Cs2SnBrCl5 (I4mm), (100) surface, 7.4 Å film
functional: DFT-PBEsol
mean distance to the nearest neighbour: 2.704 Å
distance between the film's outermost nuclei: 6.990 Å
shortest distance between two atoms: 2.425 Å

cubic cesium silver antimony chloride
functional: DFT-PBE
static dielectric constant: 15

ordered Ga0.25Sc0.25Al0.5N (Pm)
functional: GW (G₀W₀@PBEsol)
calculated band gap: 4.0 eV

ordered Cd0.25Hg0.25Zn0.5S (P3m1)
functional: DFT-PBE
remark: without LO-TO splitting
highest zone-center phonon: 320 cm-1

cubic CsPbBr3 (Pm-3m)
functional: DFT-r2SCAN
volume: 42 Å³/atom
observed: volume = 40.45 Å³/atom (diffraction)

HfSe6TiZr, neutral Hf vacancy (VHf) in a sheet, 36-atom cell
functional: DFT-PBE
work function: 6.0 eV

PtSe6SnTi (Cm), two-dimensional (2D) nanosheet, 1 layer
functional: PBE+D3(BJ)
cleavage energy: 0.5 J/m2

Fe2GeSi (Pmn21), (010) surface, 11.0 Å film
functional: DFT-PBEsol
surface energy: 2.2 J/m2

alpha-ThSi2-type lanthanum disilicide (I4_1/amd), (1 0 0) facet, 10.7 Å film
functional: r2SCAN+SOC
calculated band gap: 0.0 eV
observed: bulk LaSi2 (I41/amd): band gap = 0 eV (a metal, no gap)

hexagonal gallium(II) telluride (P6_3/mmc), two-dimensional (2D) nanosheet, 1 layer
functional: PBE+D3(BJ)
formation energy: -0.2 eV/atom

CsKPO3F (Pnma)
functional: SevenNet-0 (machine-learned potential)
formation energy: -2.4 eV/atom

In2Ga (Fmmm), (010) surface, 4.8 Å film
functional: DFT-PBEsol
work function: 4.2 eV

Ge2NbSi2Ti (C2), (1 0 0) facet, 6.4 Å film
functional: DFT-PBEsol
surface energy: 2.0 J/m2

magnesium metagermanate (R32), neutral interstitial O (O_{i}), 40-atom cell, from the pure elements
functional: MACE-MPA-0 (machine-learned potential)
formation energy: 2.1 eV

K2WBr3Cl3 (Fmm2)
functional: SevenNet-l3i5 (machine-learned potential)
formation energy: -1.3 eV/atom

SiO2 (Cc), (010) surface, 8.8 Å film
functional: DFT-PBE
electron affinity: 5.0 eV
observed: SiO2 (amorphous): electron affinity = 0.9 eV (300 K, approximate)